Simulation summary

Crystal & Space group & System & Functional & Remark & Highest zone-center phonon frequency [cm⁻¹] & observed \\
\hline
orthorhombic MgCdSeS & Pmm2 & (001) in-plane biaxial strain of -2.25% & HSE03 & without LO-TO splitting & 279 & - \\
Y3InN & Pm-3m & +1.5% biaxial strain in the (001) plane & DFT-PBEsol & without LO-TO splitting & 431 & - \\
tetragonal Ca$_{2}$Ir$_{2}$AlSi & P4mm & - & PET-MAD-S 1.6 (machine-learned potential) & without LO-TO splitting & 349 & - \\
CrO2 & Fm-3m & on the lattice of WO2 & WC & without LO-TO splitting & 487 & unstrained CrO2 (P42/mnm): highest zone-centre phonon = 682 cm⁻¹ (polarized Raman spectroscopy) \\
tetragonal CdCu$_{4}$ & I4/m & - & PET-OMAD-S (machine-learned potential) & without LO-TO splitting & 206 & - \\
trigonal CaSn$_{2}$ & P-3m1 & - & DFT (LDA) & without LO-TO splitting & 162 & - \\
tetragonal BaInSiF & P4/nmm & - & DFT-r2SCAN & without LO-TO splitting & 286 & - \\
monoclinic ZrTiTe$_{4}$ & P2/m & - & rVV10 & without LO-TO splitting & 230 & - \\
trigonal Ga$_{4}$PAsSb$_{2}$ & P3m1 & - & DFT-r2SCAN & without LO-TO splitting & 351 & - \\
tetragonal Zr$_{3}$CoZn$_{2}$ & P4/mmm & - & DFT-HSE06 & not the ground state; doubtful; without LO-TO splitting & 224 & - \\
orthorhombic Na$_{2}$AgBr$_{3}$ & Immm & - & DFT-PBEsol & without LO-TO splitting & 164 & - \\
CsSrCO3F & P-6m2 & - & vdW-DF2 & without LO-TO splitting & 1330 & - \\